Computed values

Within DFT-PBE, Ge2STe in Pm (+1.6% biaxial strain in the (001) plane) (remark: without LO-TO splitting) is found to have a highest zone-center phonon frequency of 263 cm-1. Within SevenNet-0 (machine-learned potential), LuAg2GaO4 in C2/m (remark: without LO-TO splitting) is found to have a highest zone-center phonon frequency of 614 cm-1. Within MACE-MPA-0 (machine-learned potential), ordered Ga0.25Sc0.5In0.25N in I4/mmm (remark: without LO-TO splitting) is found to have a highest zone-center phonon frequency of 486 cm-1. ordered SrHf0.5Ti0.5O3 in Amm2 was studied in SevenNet-l3i5 (machine-learned potential) (remark: without LO-TO splitting), where its highest zone-center phonon frequency equals 740 cm-1. HfGeSi2O8 in Pmmm was studied in SevenNet-0 (machine-learned potential) (remark: without LO-TO splitting), where its highest zone-center phonon frequency equals 925 cm-1. Within DFT-PBEsol, hcp Co in P63/mmc (+3.6% biaxial strain in (0001), no Poisson relaxation) (remark: without LO-TO splitting) is found to have a highest zone-center phonon frequency of 233 cm-1. hcp Cu (+3% [11-20] uniaxial strain) was studied in MACE-MPA-0 (machine-learned potential) (remark: without LO-TO splitting), where its highest zone-center phonon frequency equals 236 cm-1. AgIn in P4/mmm ((001) plane strained biaxially by +3.6%) was studied in DFT-PBE (remark: without LO-TO splitting), where its highest zone-center phonon frequency equals 117 cm-1. Within DFT-PBE, ordered TiSi0.5Ge0.5 in C2/m ((001) plane strained biaxially by +1.2%) (remark: without LO-TO splitting) is found to have a highest zone-center phonon frequency of 362 cm-1. lithium niobate-type MgTiO3 was studied in r2SCAN+rVV10 (remark: without LO-TO splitting), where its highest zone-center phonon frequency equals 800 cm-1. As measured, MgTiO3 (R-3) has a highest zone-centre phonon of 714 cm⁻¹ (powder, 293 K, Raman spectroscopy). Within MACE-MPA-0 (machine-learned potential), Zr3Ti3CrN7 in Cm (remark: without LO-TO splitting) is found to have a highest zone-center phonon frequency of 537 cm-1. Ge2Ga2S5 in P-3m1 was studied in DFT (LDA) (remark: without LO-TO splitting), where its highest zone-center phonon frequency equals 325 cm-1. TiSiC2 in P3m1 was studied in PET-MAD-S 1.6 (machine-learned potential) (remark: without LO-TO splitting), where its highest zone-center phonon frequency equals 874 cm-1. rutile SnO2 in P42/mnm (external pressure of 4 GPa) was studied in DFT-PBE (remark: without LO-TO splitting), where its highest zone-center phonon frequency equals 726 cm-1. In experiments on SnO2 (rutile (cassiterite), P42/mnm) at ambient pressure, the highest zone-centre phonon is 773 cm⁻¹ (Raman). Within MACE-MPA-0 (machine-learned potential), TiPt3Si3Ge in Pm (remark: without LO-TO splitting) is found to have a highest zone-center phonon frequency of 344 cm-1. Within Stillinger-Weber (force field), CdHg2Zn2Te5 in Imm2 (+2.25% uniaxial strain along [100], other dimensions held) (remark: without LO-TO splitting) is found to have a highest zone-center phonon frequency of 262 cm-1. Within DFT-PBE, Pt2GeSi in P21/m (remark: without LO-TO splitting) is found to have a highest zone-center phonon frequency of 376 cm-1. Within DFT-PBE, ZnAl2 in P-3m1 (-3% biaxial strain in the (0001) plane, other dimensions held) (remark: doubtful: the k-mesh, or the interpolation on it, may be too coarse; without LO-TO splitting) is found to have a highest zone-center phonon frequency of 282 cm-1. CuIn2 in Fm-3m was studied in PET-OMat-S (machine-learned potential) (remark: without LO-TO splitting), where its highest zone-center phonon frequency equals 139 cm-1. Within DFT-PBE, ordered W0.5Mo0.5O3 in Amm2 (+3% [010] uniaxial strain) (remark: without LO-TO splitting) is found to have a highest zone-center phonon frequency of 947 cm-1. Within MACE-MPA-0 (machine-learned potential), InGa2Sb3 in C2221 (remark: without LO-TO splitting) is found to have a highest zone-center phonon frequency of 200 cm-1. Al2TaPO8 in P2 was studied in PET-OMAD-S (machine-learned potential) (remark: without LO-TO splitting), where its highest zone-center phonon frequency equals 884 cm-1. Nb2Zr3N5 in R-3m was studied in PET-OMAD-S (machine-learned potential) (remark: without LO-TO splitting), where its highest zone-center phonon frequency equals 551 cm-1. K4CdAs2 in R-3m was studied in DFT-PBEsol (remark: without LO-TO splitting), where its highest zone-center phonon frequency equals 257 cm-1. A free-standing 2D crystal of ordered Hf0.5Zr0.5Se2 was studied in DFT-PBEsol (remark: without LO-TO splitting), where its highest zone-center phonon frequency equals 246 cm-1. Within MACE-MPA-0 (machine-learned potential), Co2PdNi in P-6m2 (remark: without LO-TO splitting) is found to have a highest zone-center phonon frequency of 251 cm-1. PbZn5Se3Te3 in P3m1 was studied in DFT-PBEsol (remark: without LO-TO splitting), where its highest zone-center phonon frequency equals 221 cm-1. Within DFT-PBEsol, ordered AlP0.5As0.5 in R3m (+4.5% biaxial strain in (0001), no Poisson relaxation) (remark: without LO-TO splitting) is found to have a highest zone-center phonon frequency of 388 cm-1. Within PBE+D3(BJ), In2Ga2SSe3 in P3m1 (+2% biaxial strain in the (0001) plane) (remark: without LO-TO splitting) is found to have a highest zone-center phonon frequency of 275 cm-1. ordered In0.25Ga0.75Se in P3m1 was studied in PET-OMat-S+D3(BJ) (machine-learned potential) (remark: without LO-TO splitting), where its highest zone-center phonon frequency equals 292 cm-1. ordered Cd0.5Hg0.5S in P3m1 (+2% [0001] uniaxial strain) was studied in PET-MAD-S 1.6 (machine-learned potential) (remark: without LO-TO splitting), where its highest zone-center phonon frequency equals 287 cm-1. Within PET-OMat-S+D3(BJ) (machine-learned potential), SnMoS4 in P-6m2 (+4.5% axial strain along [0001] at fixed cross-section) (remark: without LO-TO splitting) is found to have a highest zone-center phonon frequency of 414 cm-1.